r2SCAN run on CaCdPH (No. 186), neutral P monovacancy, supercell of 32 atoms finished: calculated max. energy gap near EF = 0.959 eV, calculated energy gap between occupied and unoccupied states = 0.000 eV
N12-SX run on rhombohedral Bi2Se3 (R-3m), C substituting for Se (3-fold site), 16.7% C finished: calculated max. energy gap near EF = 0.357 eV, calculated energy gap between occupied and unoccupied states = 0.191 eV; vs observed: undoped Bi2Se3 (tetradymite type, R-3m): band gap 0.28 eV
HSE06 run on Cu2HgSiSTe3 (Cm), As substituting for Te (site 1 of 2), 1 in 12 finished: calculated max. energy gap near EF = 0.728 eV, calculated energy gap between occupied and unoccupied states = 0.000 eV
r2SCAN run on Ca2GeS4 (No. 40), Ga on the Ge site, substituted fraction x = 1/4 finished: calculated max. energy gap near EF = 2.977 eV, calculated energy gap between occupied and unoccupied states = 0.000 eV
DD-RSH-CAM run on Cs2LuAgBr6 (Fm-3m), neutral O interstitial, 30-atom cell finished: calculated max. energy gap near EF = 5.749 eV, calculated energy gap between occupied and unoccupied states = 5.749 eV
r2SCANh run on Mg2Si2P3As (No. 5), Bi on the As site, substituted fraction x = 1/8 finished: calculated max. energy gap near EF = 1.857 eV, calculated energy gap between occupied and unoccupied states = 1.857 eV
LDA run on Al7As3Sb4 (No. 160), neutral Sb antisite on the As site (site 3 of 3), supercell of 42 atoms finished: calculated max. energy gap near EF = 0.531 eV, calculated energy gap between occupied and unoccupied states = 0.531 eV
DD-r2SCANH run on 1T-platinum disulphide, Ti on the Pt site, substituted fraction x = 1/9 finished: calculated max. energy gap near EF = 1.085 eV, calculated energy gap between occupied and unoccupied states = 1.085 eV; vs observed: undoped PtS2 (P-3m1): band gap 0.95 eV
HSE06 run on potassium hexafluoroiridate(IV) (K2IrF6) (No. 164), neutral F monovacancy, supercell of 27 atoms (remark: doubtful) finished: calculated max. energy gap near EF = 1.761 eV
HSE06 run on Zn5STe4 (Cm), Sb substituting for Zn (next to 4 Te), 1 in 25 finished: calculated max. energy gap near EF = 1.005 eV, calculated energy gap between occupied and unoccupied states = 1.005 eV, net magnetic moment of the simulation cell (spin only) = 1 Bohr magnetons, maximum local spin moment = 0.400 Bohr magnetons
HSE06 run on CdHgZn2S4 (Pm) finished: calculated max. energy gap near EF = 1.841 eV, calculated energy gap between occupied and unoccupied states = 1.841 eV
PBEsol run on wurtzite-derived zinc silicon nitride, Se on the Si site, substituted fraction x = 1/8 finished: calculated max. energy gap near EF = 1.724 eV, calculated energy gap between occupied and unoccupied states = 1.724 eV
LDA run on chalcopyrite CuBSe2 (I-42d), In substituting for Cu, 1 in 10 finished: calculated max. energy gap near EF = 0.753 eV, calculated energy gap between occupied and unoccupied states = 0.358 eV
HSE06 run on beryllium monoxide (BeO) (No. 136), Rh on the Be site, substituted fraction x = 1/16 finished: calculated max. energy gap near EF = 3.333 eV, calculated energy gap between occupied and unoccupied states = 3.333 eV, net magnetic moment of the simulation cell (spin only) = 3 Bohr magnetons; vs observed: undoped BeO (P63mc): band gap 10.6 eV
r2SCAN-L run on MgHgSe2 (Pmn21) finished: calculated max. energy gap near EF = 0.743 eV, calculated energy gap between occupied and unoccupied states = 0.743 eV
TASK run on Hg3ZnSe2Te2 (No. 160), neutral Hg monovacancy (site 3 of 3), supercell of 32 atoms finished: calculated max. energy gap near EF = 0.266 eV, calculated energy gap between occupied and unoccupied states = 0.000 eV
LDA run on ilmenite-type zinc tin trioxide, As on the Sn site, substituted fraction x = 1/8 finished: calculated max. energy gap near EF = 1.175 eV, calculated energy gap between occupied and unoccupied states = 0.000 eV; vs observed: undoped ZnSnO3 (R-3): band gap 3.7 eV (powder, optical absorption)
N12-SX run on RbLiZnO2 (No. 12) finished: calculated max. energy gap near EF = 3.929 eV, calculated energy gap between occupied and unoccupied states = 3.929 eV
PBEsol run on SnGe2Si9 (No. 8) finished: calculated max. energy gap near EF = 0.217 eV, calculated energy gap between occupied and unoccupied states = 0.217 eV
r2SCAN run on ZnN4H8Cl2 (No. 12), Se on the Cl site, substituted fraction x = 1/6 finished: calculated max. energy gap near EF = 3.698 eV, calculated energy gap between occupied and unoccupied states = 0.414 eV
mBJ run on CdGa4P4S (No. 8) finished: calculated max. energy gap near EF = 2.486 eV, calculated energy gap between occupied and unoccupied states = 2.486 eV
LDA run on TlSbSe2 (No. 1) finished: calculated max. energy gap near EF = 0.327 eV, calculated energy gap between occupied and unoccupied states = 0.327 eV; vs observed: TlSbSe2 (monoclinic, P21): band gap 0.82 eV (single crystal)
PBEsol run on RbScTe2 (R3m), neutral Rb vacancy, 28-atom cell finished: calculated max. energy gap near EF = 0.827 eV, calculated energy gap between occupied and unoccupied states = 0.000 eV
r2SCAN run on hexagonal lanthanum sesquioxide, neutral Li in an interstitial position, supercell of 30 atoms finished: calculated max. energy gap near EF = 3.444 eV, calculated energy gap between occupied and unoccupied states = 0.000 eV; vs observed: undoped La2O3 (P-3m1): band gap 5.9 eV